Simulation summary

trigonal GeS [P3m1, trigonal], 2D slab, 2 layers | r2SCAN+rVV10 (remark: doubtful) | ionisation energy: 6.48 eV [expt.: GeS (orthorhombic (GeS-type, Pnma)): ionisation energy 5.7 eV (photoemission)]
tetragonal Zr6AuAg(100) slab [I4/mmm, tetragonal], 9.0 Å film | r2SCAN meta-GGA | electron work function: 3.85 eV
hexagonal Y3RhAgPdGa3 [P-6, hexagonal] | DFT (PBEsol) | average volume per atom: 19.3 Å3/atom
monoclinic MgZnSiO4 [C2/m, monoclinic], neutral vacant silicon site, 28-atom cell | DFT-LDA | net spin magnetization integrated over the cell: 4 μ_B | highest spin moment of any atom: 0.813 μ_B
monoclinic Cs2BaCdHgS4 [Cm, monoclinic] | r2SCAN meta-GGA (remark: doubtful) | direction-averaged hole mass m_h (harmonic mean): 1.639 m_0
orthorhombic ordered AlP0.5As0.5(100) slab [Pmn2_1, orthorhombic], 7.9 Å film | DFT-LDA | ionisation energy: 5.84 eV
tetragonal Co3Al2Si [P4/mmm, tetragonal] | DFT (PBEsol) | density of states within about 0.2 eV of the Fermi energy: 0.484 states/eV per atom | degree of spin polarisation around E_F: 24.82 % | Hill-averaged shear modulus G_H: 106.6 GPa | VRH-averaged elastic modulus E: 272.4 GPa | elastic tensor component C11: 304.6 GPa | elastic tensor component C12: 158.9 GPa
In5Ga3As8 [R3], Cd substituting for Ga, 1 in 6 | HSE06 hybrid DFT | computed occupied-unoccupied gap: 0.000 eV
tetragonal LaCoPdSb2(110) slab [P4/nmm, tetragonal], 9.0 Å film | HSE06 hybrid DFT | electron work function: 4.23 eV
trigonal Sn5Te7 [P-3m1, trigonal], indium at the tin position (site 2 of 3), 1 in 15 | r2SCAN+rVV10 | substitution energy: -0.36 eV
orthorhombic HfNiSi3(100) slab [Cmmm, orthorhombic], 7.7 Å film | r2SCAN+rVV10 | surface energy γ: 1.69 J/m²
trigonal Mg6Ir2Ag [P-3m1, trigonal] | DFT (PBEsol) | density of states within about 0.4 eV of the Fermi energy: 0.389 states/eV per atom
orthorhombic RbCa2Cl5 [Immm, orthorhombic], neutral copper interstitial defect, 32-atom cell | AM05 | net spin magnetization integrated over the cell: 1 μ_B | highest spin moment of any atom: 0.251 μ_B
hexagonal Ca2AuCuP2 [P-6m2, hexagonal] | DFT (PBEsol) | density of states within about 0.4 eV of the Fermi energy: 0.267 states/eV per atom
tetragonal SrZnBiSb(100) slab [I4/mmm, tetragonal], 11.2 Å film | DFT (PBEsol) (remark: doubtful: the cell's symmetry or starting geometry may have kept it from a lower structure) | surface energy γ: 0.66 J/m²
trigonal CaAg2Se2 [P-3m1, trigonal] | GW (G0W0 from PBEsol) | computed smallest valence-to-conduction band gap at the same k-point: 1.156 eV